DFT results

tetragonal TiAuAg$_2$ (I4/mmm, no. 139) was studied in GGA-PBEsol, where its net moment equals 0.09 μB per atom.

Within optPBE-vdW, LiThNS (R-3m) is found to have a bulk modulus of 87 GPa.

Within r2SCAN+D3(BJ), monoclinic BiSbSTe$_2$ (Cm, no. 8) (-1% strain applied along the [010] axis) (remark: without LO-TO splitting) is found to have a top optical phonon of 223 cm⁻¹.

Within SG4, trigonal In$_2$GaAsSb$_2$ (P3m1, no. 156) is found to have a shear modulus (Hill average) of 23.35 GPa, a Young's modulus (Hill average) of 60.56 GPa, an elastic constant C11 of 83.79 GPa, an elastic constant C12 of 34.33 GPa, an elastic constant C13 of 29.44 GPa and an elastic constant C33 of 92.87 GPa.

hexagonal Ta$_2$P$_3$ (P$\bar{6}$m2, no. 187) (lattice fixed to that of Mo$_2$P$_3$) was studied in PET-MAD-S 1.6 (machine-learned potential), where its lowest optical phonon at the zone centre (negative if imaginary) equals 105.1 cm⁻¹.

Within r2SCAN+SOC, Cu3Sc3SiSe8 (P-4) (-1.2% biaxial strain in the (001) plane) is found to have a theoretical smallest direct gap of 1.578 eV.

Within GGA-PBEsol, rhombohedral Cs$_3$Ag$_3$As$_2$ (R$\bar{3}$m, no. 166) is found to have a static permittivity of 13.0.

tetragonal ScCoSi (P4/nmm, no. 129) was studied in optB88-vdW+U, where its density of states within about 0.2 eV of the Fermi level equals 0.718 states/eV per atom.

Within OFR2, orthorhombic indium phosphate (Cmcm, no. 63) (lattice fixed to that of BiPO$_4$) is found to have a theoretical smallest direct gap of 1.391 eV.

Experiment gives SiC (R3m) at ambient pressure a volume of 10.36 Å³/atom (diffraction). Within HSE06 hybrid DFT, orthorhombic silicon carbide (I2$_1$2$_1$2$_1$, no. 24) (external pressure of 10 GPa) is found to have a volume of 10.4 Å³ per atom.

Within r2SCAN+D3(BJ), rhombohedral Sc$_5$InYN$_7$ (R3m, no. 160) (remark: doubtful: it includes the strain energy of another functional's geometry) is found to have an energy of formation of -1.88 eV per atom.

In experiments on unstrained PtCoO2 (R-3m), the resistivity is 1.82 μΩ cm (in the basal plane, 295 K, ion-beam-patterned bars). rhombohedral PtCoO$_2$ (R$\bar{3}$m, no. 166) (+0.75% shear deformation between [0001] and [11$\bar{2}$0]) was studied in r2SCAN meta-GGA, where its resistivity at 300 K equals 3.4 μΩ cm.

K2Zn2AsSb (P-6m2) was studied in WC, where its volume equals 28.4 Å³ per atom.

cubic PdAl$_2$ (Fm$\bar{3}$m, no. 225) was studied in r2SCAN meta-GGA, where its volume equals 17.1 Å³ per atom.

AgHg2InSe3S (Cm) was studied in HISS+SOC, where its hole mass (harmonic mean over directions) equals 0.222 m_e and its energy of mixing from AgHg2InS4 and AgHg2InSe4 in the Cm structure equals 13.89 meV/atom.

monoclinic ordered CdSe$_{0.5}$S$_{0.5}$ (C2/m, no. 12) was studied in GGA-PBEsol, where its density of states within about 0.2 eV of the Fermi level equals 0.100 states/eV per atom.

tetragonal ordered W$_{0.5}$Mo$_{0.5}$Si (P4mm, no. 99) was studied in GGA-PBEsol, where its elastic Debye temperature equals 552.4 K.

Within MS2, Ti₃AgN₂ (P6₃/mmc) (remark: doubtful: the average over energy may be far from the value at the Fermi level itself, and can even change the other way) is found to have a density of states within about 0.4 eV of the Fermi level of 0.590 states/eV per atom.

Within PET-MAD-S 1.6+D3(BJ) (machine-learned potential), chalcopyrite zinc silicon phosphide (I$\bar{4}$2d, no. 122) is found to have a volume of 18.6 Å³ per atom.

Within GGA-PBEsol, hexagonal lithium zinc antimonide (P6$_3$mc, no. 186) is found to have an energy of formation of -0.37 eV per atom.

hexagonal manganese diselenide (P6$_3$/mmc, no. 194) (lattice fixed to that of VSe$_2$) was studied in HSE06 hybrid DFT, where its theoretical band gap equals 0.00 eV.

hexagonal KIF$_2$ (P6$_3$/mmc, no. 194) (+1.5% (10$\bar{1}$0) biaxial strain) was studied in HLE17, where its theoretical band gap equals 2.55 eV.

rhombohedral vanadium disulfide (R3m, no. 160) was studied in DFT-LDA, where its net moment equals 0.08 μB per atom.

cubic ScMnNi$_4$ (F$\bar{4}$3m, no. 216) was studied in r2SCAN+rVV10, where its density of states within about 0.2 eV of the Fermi level equals 0.727 states/eV per atom, its spin polarisation near the Fermi level equals -64.89 % and its largest spin moment on one atom equals 4.099 μB.

Within GGA-PBEsol, YGa (Cmcm) is found to have a density of states within about 0.2 eV of the Fermi level of 0.867 states/eV per atom.

When unstrained MnB2 (P6/mmm) is measured, the volume is 7.92 Å³/atom (diffraction). Within GGA-PBEsol, AlB2-type manganese diboride (+0.75% strain applied along the [1$\bar{1}$00] axis) is found to have a volume of 7.4 Å³ per atom.

orthorhombic Cu$_2$SnTe$_3$ (Imm2, no. 44) was studied in DFT-LDA, where its lowest optical phonon at the zone centre (negative if imaginary) equals 45.11 cm⁻¹.

monoclinic B$_3$PAsSb (Cm, no. 8) was studied in GGA-PBEsol, where its mean electron mass equals 0.29 electron masses.

MgNb2O6 (C2/m) was studied in r2SCAN meta-GGA, where its lowest optical phonon at the zone centre (negative if imaginary) equals -91.22 cm⁻¹ and its long-wavelength refractive index (mean over directions) equals 2.031.

monoclinic Ag$_5$Sn (C2, no. 5) was studied in GGA-PBEsol, where its bulk modulus equals 108 GPa.

Within rigid-ion Morse (force field), monoclinic ordered Sr$_{0.5}$Ca$_{1.5}$Si$_{0.5}$Ge$_{0.5}$O$_4$ (C2, no. 5) is found to have a bulk modulus of 86 GPa.

When unstrained Ga2Se3 (F-43m) is measured, the refractive index is 2.7 (Wemple-DiDomenico fit to the index from reflectance below the gap). When unstrained Ga2Se3 (phase not stated) is measured, the electronic permittivity is 8.9. monoclinic gallium(III) selenide (+4.5% (010) biaxial strain) was studied in GGA-PBEsol (remark: doubtful), where its mean electronic relative permittivity equals 8.301 and its long-wavelength refractive index (mean over directions) equals 2.881.